DFT results

Compound & Space group & System & measured & Theory & Remark & Calculated band gap [eV] \\
\hline
LiAlPb2O6 & R3 & - & - & HSE & - & 2.05 \\
Sn3S2Se2Te2 & P3m1 & at the lattice parameters of Pt3S2Se2Te2 & - & HSE06+D3(BJ) & - & 0.00 \\
Fe (iron) & Fm-3m & - & Fe (Im-3m): band gap 0 eV (a metal, no gap) & GW (G0W0 from PBE) & - & 0.00 \\
CaNb2O6 (calcium metaniobate) & C2/m & - & - & PBEsol0 & - & 5.97 \\
LiHS (lithium hydrosulfide) & Pmc2_1 & - & - & HSE & - & 4.68 \\
CsGaTe2 & Ama2 & under +2.25% shear between [100] and [001] & - & MN12-SX & - & 1.96 \\
TiPt4Al3 & P4/mmm & - & - & LDA (VWN) & - & 0.00 \\
Ca3PbSe4 & P4/mmm & - & - & TASK & - & 2.11 \\
Sc4RhCo2Hg & R-3m & -1.2% (0001) biaxial strain & - & HSE & - & 0.00 \\
Co6HfZrTiSi6 & Fmm2 & - & - & TM & - & 0.00 \\
chalcopyrite cadmium tin arsenide & - & under uniaxial strain of +2% in the [100] direction & unstrained CdSnAs2 (chalcopyrite, I-42d): band gap 0.26 eV & GGA-PBEsol & - & 0.00 \\
ScCrC2 & P4/nmm & - & - & r²SCAN & - & 0.00 \\
Zn5HgO6 & C2/m & - & - & HSE & - & 1.08 \\
Cs2Ca2H2Cl3F & Cmme & - & - & DD-r2SCANH & - & 6.63 \\
BaMgCu2P2 & P-3m1 & - & - & r²SCAN & - & 0.00 \\
GaAl6NAs6 & Cm & +2.4% uniaxial strain along [100], other dimensions held & - & GGA-PBEsol & doubtful: the gap is so narrow that the bands may be crossed or inverted & 0.12 \\